Benchmark for Zr9Ni11 (I4/m)

Volume
- calculated, DFT (PBE): 16.15 Å³/atom
- calculated, DFT (r2SCAN): 15.87 Å³/atom
- measured: 16.13 Å³/atom (diffraction)